DFT results

rhombohedral Hf3Ge3N8 in R-3m, no. 166 | PBE (remark: doubtful: it includes the strain energy of another functional's geometry) | E_form -0.76 eV/atom
orthorhombic CaAl2HfO6 in Imm2, no. 44, under 12 GPa | PBE | atomic volume 9.6 Å^3/atom
tetragonal PZO in P4mm, no. 99, in the unit cell of PbTiO3 | rev-vdW-DF2 | average nearest-neighbor distance 2.079 Å | average distance from the Zr site to its first coordination shell 1.948 Å
orthorhombic Mg7S6Se in Imm2, no. 44 | LAK (remark: doubtful: it includes the strain energy of another functional's geometry) | E_form -1.66 eV/atom
aluminum arsenide, (110)-plane biaxial strain: -1.5% | PBEsol | density ρ 3.766 g/cm^3 | average nearest-neighbor distance 2.437 Å | shortest Al nearest-neighbour distance 2.437 Å | largest Al–ligand distance in the first coordination shell 2.452 Å | strain along the (110) plane normal 1.022 % [observed: unstrained AlAs (F-43m): density 3.729 g/cm³ (300 K)]
orthorhombic In4Sb3Bi in Pmm2, no. 25 | MACE-MPA-0 (machine-learned potential) | atomic volume 36.9 Å^3/atom
trigonal PbCd2SSe2 in P-3m1, no. 164, +3.6% (0001) biaxial strain, out-of-plane dimension fixed | PBE | average nearest-neighbor distance 2.942 Å | shortest S nearest-neighbour distance 2.891 Å | largest S–ligand distance in the first coordination shell 2.891 Å
molybdenum disulphide, freestanding sheet, +2% in-plane biaxial strain | PBEsol | average nearest-neighbor distance 2.405 Å | separation of the outermost nuclei along the surface normal 3.077 Å | shortest Mo nearest-neighbour distance 2.405 Å | largest Mo–ligand distance in the first coordination shell 2.405 Å
orthorhombic MgPbS2 in Pmmn, no. 59 | GLLB-SC | harmonic mean of the directional hole effective masses 0.443 m_0
tetragonal HfZr2TaN4 in P4mm, no. 99 | WC | electronic density of states near the Fermi level (within about 0.2 eV) 0.343 states/eV per atom
BCT-zinc(II) oxide | RPBE (remark: without LO-TO splitting) | highest optical phonon frequency at Γ 554 cm^-1 [observed: ZnO (P63mc): highest zone-centre phonon 552 cm⁻¹ (the silent B1 mode, at 10 K, by inelastic neutron scattering, on a single crystal)]
orthorhombic BST50 in Amm2, no. 38, -1.5% strain applied along the [001] axis | PBE | strain energy per atom 0.614 meV/atom | uniaxial stress (tension positive) -0.876 GPa
orthorhombic TaSbO5 in Pmmm, no. 47 | PBE | atomic volume 14.5 Å^3/atom
trigonal SnGe3 in P3m1, no. 156, +2.4% strain applied along the [0001] axis | PBEsol | mean transverse strain ε_trans -0.419 %
hexagonal zinc germanium nitride in P-6m2, no. 187, under 1 GPa | PBE+D3(BJ) | electronic density of states near the Fermi level (within about 0.2 eV) 0.390 states/eV per atom
cubic ScTiCo4 in F-43m, no. 216 | r²SCAN | computed Eg 0.00 eV
orthorhombic MgZnF4 in Cmmm, no. 65 | RPBE | E_form -2.96 eV/atom
α-quartz silicon dioxide in P3221, no. 154 | r²SCAN | lattice constant a 4.924 Å | unit-cell edge length c 5.423 Å | density ρ 2.629 g/cm^3 | average nearest-neighbor distance 1.612 Å | shortest O nearest-neighbour distance 1.612 Å | largest O–ligand distance in the first coordination shell 1.617 Å [observed: a = 4.9, c = 5.39 Å (α quartz, 298 K), density 2.65 g/cm³ (α-quartz (low quartz))]
rhombohedral Ge3Bi2Te6 in R3m, no. 160, (0001)-plane biaxial strain: +1.6% | rev-vdW-DF2 | atomic volume 31.2 Å^3/atom [observed: unstrained Ge3Bi2Te6 (R3m): volume 28.37 Å³/atom (diffraction)]
monoclinic La2YAlO6 in C2/m, no. 12 | MACE-MPA-0 (machine-learned potential) | atomic volume 13.3 Å^3/atom
rhombohedral RhCo in R-3m, no. 166, +1.6% strain applied along the [0001] axis | MACE-MPA-0 (machine-learned potential) | atomic volume 13.1 Å^3/atom
orthorhombic Mn2PtPd in Pmmm, no. 47, +1.2% strain applied along the [100] axis | PBEsol | lattice constant a 2.788 Å | b 3.632 Å | unit-cell edge length c 5.528 Å | density ρ 12.20 g/cm^3 | average nearest-neighbor distance 2.672 Å | shortest Pt nearest-neighbour distance 2.669 Å
tetragonal perovskite BTO, (100)-plane biaxial strain: +0.5% | r²SCAN | atomic volume 13.1 Å^3/atom [observed: unstrained BaTiO3 (P4mm): volume 12.86 Å³/atom (diffraction)]
orthorhombic VGeSi in Fdd2, no. 43 | PET-OMat-S (machine-learned potential) | atomic volume 13.8 Å^3/atom
CaGa2Sb2 in R-3m | PBE | atomic volume 28.8 Å^3/atom
orthorhombic aluminium niobate in Pbcn, no. 60 | PBEsol | atomic volume 10.0 Å^3/atom
rhombohedral Cd4ZnS3Se2 in R3m, no. 160, (0001)-plane biaxial strain: +2.4% | MACE-MPA-0 (machine-learned potential) | strain energy per atom 7.535 meV/atom | mean in-plane stress σ∥ (positive = tensile) 1.853 GPa
trigonal InAlSb2 in P3m1, no. 156 | PET-OMAD-S (machine-learned potential) | atomic volume 31.7 Å^3/atom
CaGa2P2 in P63/mmc | WC | lowest zone-center optical phonon frequency (negative if imaginary) 55.30 cm^-1
rhombohedral BaTi2HfO6 in R32, no. 155 | SevenNet-0 (machine-learned potential) (remark: without LO-TO splitting) | highest optical phonon frequency at Γ 637 cm^-1
CsI in Fm-3m | PBE+D3(BJ) (remark: without LO-TO splitting) | highest optical phonon frequency at Γ 62 cm^-1 [observed: CsI (Pm-3m): highest zone-centre phonon 63.71 cm⁻¹ (measured phonon dispersion)]
hexagonal TaNb2N3 in P-6m2, no. 187 | revTPSS | atomic volume 11.0 Å^3/atom